With LDA, we obtain for lanthanum scandium aluminum oxide (La2ScAlO6) (C2/m, no. 12) a harmonic mean of the directional hole effective masses of 1.389 mₑ.
With HSE03, we obtain for a sheet of HfO2 a theoretical direct band gap of 6.462 eV.
Calculations on a two-dimensional crystal of MoSSe with PBE (remark: doubtful) yield an electron affinity of 4.5 eV.
Calculations on LaAgOS (P3m1) (+0.8% biaxial strain in the (0001) plane) with PET-OMat-S (machine-learned potential) yield an E(ε) − E(0) of 1.845 meV per atom and a direction-averaged in-plane stress σip (positive for tension) of 1.651 GPa.
Calculations on Nb2VN3 (P-3m1) (at 1.5 GPa) with PBE yield a near-Fermi-level density of states (DOS, window half-width ≈ 0.2 eV) of 0.598 states/eV per atom.
Calculations on L10 iron palladium (P4/mmm, no. 123) with PBEsol yield a near-Fermi-level density of states (DOS, window half-width ≈ 0.2 eV) of 0.639 states/eV per atom, a ⟨vF⟩ of 4.814 10⁵ m/s, an electron spin polarization in an energy window around EF of -56.49 % and a maximum local spin moment of 2.886 Bohr magnetons. Measurements on it find an ordered moment of 3.01 μB (for Fe, extrapolated from room temperature to 0 K, by neutron diffraction).
Calculations on cesium silver indium chloride (Fm-3m, no. 225) (keeping the Cs2AgInBr6 lattice) with PBE (remark: without LO-TO splitting) yield a highest phonon wavenumber at q = 0 (without LO–TO splitting) of 217 cm-1.
Calculations on CrFe2Al (Fm-3m) with PBEsol yield a formation energy of -0.2 eV per atom.
With PET-OMAD-S (machine-learned potential), we obtain for RuCu (R-3m) a formation energy of 0.3 eV per atom.
Calculations on Cd2Mg2S3Te (P3m1, no. 156) with PBE yield a theoretical direct band gap of 0.350 eV.
With PET-OMat-S (machine-learned potential), we obtain for Ti6AlInC2 (Pmma) (+1.5% biaxial strain in the (100) plane) a V/N of 15 A^3/atom.
Calculations on ordered Zr0.25Ti0.75Si (Pmmm, no. 47) (keeping the NbTi3Si4 lattice) with LDA yield a theoretical band gap Eg of 0.0 eV.
Calculations on GeTiO3 (P4mm, no. 99) with PET-MAD-S 1.6 (machine-learned potential) (remark: without LO-TO splitting) yield a highest phonon wavenumber at q = 0 (without LO–TO splitting) of 833 cm-1.
Calculations on zirconium aluminum carbide (Zr4AlC3) (P63/mmc, no. 194) with rev-vdW-DF2 yield a near-Fermi-level density of states (DOS, window half-width ≈ 0.4 eV) of 0.266 states/eV per atom.
Calculations on GeSi2O6 (C2) (+1.6% uniaxial strain along [001], other dimensions held) with PBEsol yield an E(ε) − E(0) of 0.855 meV per atom and a uniaxial stress (+ tensile, − compressive) of 1.578 GPa.
With HSE06, we obtain for LaMnAsO (P4/nmm, no. 129) (under an applied pressure of 4 GPa) a theoretical direct band gap of 1.659 eV and a maximum local spin moment of 3.879 Bohr magnetons. Experimentally, LaMnAsO (ZrCuSiAs type, P4/nmm) at ambient pressure has an ordered moment of 3.34 μB (for Mn, neutron scattering). Experimentally, LaMnAsO (tetragonal, P4/nmm) at ambient pressure has a band gap of 1.07 eV (ceramic, DC resistivity).